According to GFN1-xTB (tight binding), SiC (space group Cmmm) (at 6 GPa) has a wavenumber of the lowest-lying optical phonon at the Brillouin zone centre (negative if imaginary) of 229.5 cm⁻¹. According to HSE06, TaCu2 (space group I4/mmm, tetragonal) has a wavenumber of the lowest-lying optical phonon at the Brillouin zone centre (negative if imaginary) of 139.3 cm⁻¹. According to PBEsol, Li3AgBr2 (space group I4/mmm, tetragonal) has a wavenumber of the lowest-lying optical phonon at the Brillouin zone centre (negative if imaginary) of 32.46 cm⁻¹. According to PBEsol, monoclinic AlNbO4 (space group C2/m) has a wavenumber of the lowest-lying optical phonon at the Brillouin zone centre (negative if imaginary) of 120.1 cm⁻¹, an average high-frequency dielectric constant of 4.192 and a mean long-wavelength refractive index of 2.047. At the MACE-MPA-0+D3(BJ) (machine-learned potential) level, TaS2H (space group R3m, rhombohedral) shows a wavenumber of the lowest-lying optical phonon at the Brillouin zone centre (negative if imaginary) of 239.6 cm⁻¹. According to r2SCAN, FrLuS2 (space group P63/mmc, hexagonal) has a wavenumber of the lowest-lying optical phonon at the Brillouin zone centre (negative if imaginary) of 34.33 cm⁻¹, an average high-frequency dielectric constant of 4.866, a mean long-wavelength refractive index of 2.206 and an optical anisotropy Δn (n_e − n_o) of -0.081. According to HSE06, Rb2MgSiO4 (space group I-42m, tetragonal) has a wavenumber of the lowest-lying optical phonon at the Brillouin zone centre (negative if imaginary) of -62.72 cm⁻¹. According to r2SCAN, K4NiP2S8 (space group P-1, triclinic) has a wavenumber of the lowest-lying optical phonon at the Brillouin zone centre (negative if imaginary) of 29.50 cm⁻¹. According to PBEsol, GaBAsSb (space group Pmm2) (remark: metallic, and in good metals electrons carry most of the heat; the lattice part leaves out scattering by electrons, so may be too high) has a wavenumber of the lowest-lying optical phonon at the Brillouin zone centre (negative if imaginary) of 62.47 cm⁻¹, an average κ_L at 300 K of 35.49 W/m-K and an average κ_L at 300 K (isotopically pure) of 36.65 W/m-K. According to r2SCAN, CsRbAg2S2 (space group P4mm, tetragonal) has a wavenumber of the lowest-lying optical phonon at the Brillouin zone centre (negative if imaginary) of 44.78 cm⁻¹. At the PBEsol level, MgSn2S3 (space group I4/mmm, tetragonal) shows a wavenumber of the lowest-lying optical phonon at the Brillouin zone centre (negative if imaginary) of 35.21 cm⁻¹. According to PBEsol, In4P3As (space group Amm2, orthorhombic) has a wavenumber of the lowest-lying optical phonon at the Brillouin zone centre (negative if imaginary) of 44.72 cm⁻¹, an average κ_L at 300 K of 33.55 W/m-K and an average κ_L at 300 K (isotopically pure) of 33.68 W/m-K. At the PBEsol level, CaHfNbIr2 (space group I-4m2, tetragonal) shows a wavenumber of the lowest-lying optical phonon at the Brillouin zone centre (negative if imaginary) of 110.7 cm⁻¹, an e-ph resistivity at 300 K (I ∥ ab) of 25.77 μΩ-cm, a 300 K lattice-scattering resistivity along c of 28.64 μΩ-cm, a λ of 0.248 and an electron MFP at 300 K of 7.547 nm. According to MACE-MPA-0 (machine-learned potential), CrMoNi8 (space group P4/m) has a wavenumber of the lowest-lying optical phonon at the Brillouin zone centre (negative if imaginary) of 141.6 cm⁻¹. At the PBEsol level, anatase TiO2 (space group I41/amd) shows a wavenumber of the lowest-lying optical phonon at the Brillouin zone centre (negative if imaginary) of 139.6 cm⁻¹, an average κ_L at 300 K of 9.788 W/m-K, a lattice thermal conductivity perpendicular to the c axis at 300 K of 11.91 W/m-K, a κ_ph ∥ c at 300 K of 5.543 W/m-K and an average κ_L at 300 K (isotopically pure) of 9.820 W/m-K. In experiments on TiO2 (I41/amd), the thermal conductivity is 13.9 W/(m K) (film, 345 nm, in the basal plane, 295 K, beam-offset time-domain thermoreflectance) and the thermal conductivity is 4.3 W/(m K) (film, 345 nm, along c, 295 K, time-domain thermoreflectance). In experiments on TiO2 (anatase, I41/amd), the thermal conductivity is 5.7 W/(m K) (300 nm polycrystalline sputtered film, through-thickness, electrical conductivity below 3 S/m, pulsed light heating thermoreflectance). According to PET-OMAD-S (machine-learned potential), Ti6P (space group P-31m, trigonal) has a wavenumber of the lowest-lying optical phonon at the Brillouin zone centre (negative if imaginary) of 56.96 cm⁻¹. According to MACE-MPA-0 (machine-learned potential), Zn2SnSiAs4 (space group I-42m) (at 1 GPa) has a wavenumber of the lowest-lying optical phonon at the Brillouin zone centre (negative if imaginary) of 71.55 cm⁻¹. According to CAM-B3LYP, ilmenite-type calcium metastannate (under uniaxial strain of -1% in the [11-20] direction) has a wavenumber of the lowest-lying optical phonon at the Brillouin zone centre (negative if imaginary) of 161.0 cm⁻¹. According to SevenNet-0 (machine-learned potential), BeCdSn2SbAs3 (space group Cm, monoclinic) has a wavenumber of the lowest-lying optical phonon at the Brillouin zone centre (negative if imaginary) of 45.32 cm⁻¹. According to MACE-MPA-0 (machine-learned potential), LiBaScP2 (space group I-4m2, tetragonal) has a wavenumber of the lowest-lying optical phonon at the Brillouin zone centre (negative if imaginary) of 70.17 cm⁻¹. According to PET-OMat-S (machine-learned potential), CuGePSe (space group R3m, rhombohedral) has a wavenumber of the lowest-lying optical phonon at the Brillouin zone centre (negative if imaginary) of 58.35 cm⁻¹. At the PBEsol level, TaNb3As4O4 (space group Cm, monoclinic) shows a wavenumber of the lowest-lying optical phonon at the Brillouin zone centre (negative if imaginary) of -44.18 cm⁻¹. At the r²SCAN+D3(BJ) level, Al2Te3 (space group Cc) shows a wavenumber of the lowest-lying optical phonon at the Brillouin zone centre (negative if imaginary) of 46.15 cm⁻¹, an average high-frequency dielectric constant of 7.266 and a mean long-wavelength refractive index of 2.696. At the MACE-MPA-0 (machine-learned potential) level, Ti2Se3 (space group R-3c) (+1% biaxial strain in the (0001) plane, other dimensions held) shows a wavenumber of the lowest-lying optical phonon at the Brillouin zone centre (negative if imaginary) of 57.64 cm⁻¹. According to PBEsol, MgLa2FeSe6 (space group R-3, rhombohedral) has a wavenumber of the lowest-lying optical phonon at the Brillouin zone centre (negative if imaginary) of 63.68 cm⁻¹. At the HISS level, MnP-type WP (space group Pnma) shows a wavenumber of the lowest-lying optical phonon at the Brillouin zone centre (negative if imaginary) of 132.7 cm⁻¹. According to PBEsol, Cs2Mg2SbBi (space group P4mm, tetragonal) has a wavenumber of the lowest-lying optical phonon at the Brillouin zone centre (negative if imaginary) of 49.71 cm⁻¹. At the PBEsol level, double perovskite tricalcium tungstate (biaxial ε_∥ = +2.4%, (100) plane) shows a wavenumber of the lowest-lying optical phonon at the Brillouin zone centre (negative if imaginary) of 71.17 cm⁻¹. According to BEEF-vdW, CdI2-type silicon(IV) sulfide (under uniaxial strain of -0.5% in the [11-20] direction) has a wavenumber of the lowest-lying optical phonon at the Brillouin zone centre (negative if imaginary) of 225.4 cm⁻¹. At the LDA level, RbKNaAs (space group P63mc, hexagonal) shows a wavenumber of the lowest-lying optical phonon at the Brillouin zone centre (negative if imaginary) of 47.13 cm⁻¹. According to PBEsol, B2 IrAl (space group Pm-3m) (+0.75% biaxial strain in the (110) plane) has a wavenumber of the lowest-lying optical phonon at the Brillouin zone centre (negative if imaginary) of 275.0 cm⁻¹. At the HSE06 level, MgTiCuZn (space group F-43m, cubic) (at 15 GPa) shows a wavenumber of the lowest-lying optical phonon at the Brillouin zone centre (negative if imaginary) of 160.9 cm⁻¹.